Simulation summary

| Compound | Symmetry | Theory | Mean atomic volume [Å^3/atom] | measured |
|---|---|---|---|---|
| double perovskite Ba2CaTeO6 | - | PET-OMAD-S+D3(BJ) (machine-learned potential) | 14.7 | - |
| intermetallic Fe4NiInGa | Cm | r2SCAN | 13.1 | - |
| Co2CuAl3 | P4/mmm | r2SCAN | 11.8 | - |
| SrTaNO2 | I4cm | PBEsol | 13.0 | - |
| intermetallic Mg2Pd3Zn4 | C2/m | r2SCAN | 14.8 | - |
| Na2Li2SrP2 | R-3m | r2SCAN+D3(BJ)-ATM | 20.4 | - |
| ZnCd3Si4As8 | C2 | PET-OMat-S (machine-learned potential) | 24.2 | - |
| ZrBi | P213 | r2SCAN | 24.5 | ZrBi (Cmcm): volume 24.80 Å³/atom (293 K, diffraction) |
| intermetallic Y6Ni3PtAg6 | P-6 | PBEsol | 20.0 | - |
| K4Ag2SbBi | Amm2 | N12 | 35.2 | - |
| niobium vanadium oxide (Nb3VO8) | C2/m | r2SCAN | 13.6 | - |
| Ba2ZnBiSb | Cmc21 | PET-OMat-S (machine-learned potential) | 38.4 | - |
| intermetallic YCu4Zn2 | I4/mmm | PET-OMAD-S (machine-learned potential) | 14.2 | - |
| sodium lithium rhodium hydride (Na2LiRhH6) | Fm-3m | r2SCAN | 9.3 | - |
| NiAl5 | P4/mmm | MACE-MPA-0 (machine-learned potential) | 15.0 | - |
| zinc cadmium mercury oxide (Zn3CdHg2O6) | Cm | r2SCAN | 12.8 | - |
| lanthanum zinc rhodium germanide (LaZnRhGe2) | I-4m2 | r2SCAN | 18.9 | - |
| magnesium cadmium oxide (MgCd2O3) | Cc | HSE06 | 14.6 | - |
| tungsten aluminum selenide (WAlSe4) | C2/m | PET-OMat-S+D3(BJ) (machine-learned potential) | 20.6 | - |
| scandium oxide (Sc6O5) | C2/m | OFR2 | 12.0 | - |
| zinc hafnium oxide (Zn2HfO4) | C2/m | MACE-MPA-0 (machine-learned potential) | 13.2 | - |
| K2PtI2Br2 | Cmmm | PBEsol | 36.1 | - |
| Cu2SnS3 (dicopper tin trisulfide) | Cc | SevenNet-0 (machine-learned potential) | 20.4 | volume 20.11 Å³/atom (diffraction) |
| cesium ytterbium sulfide (CsYbS2) | R-3m | r2SCAN | 28.0 | - |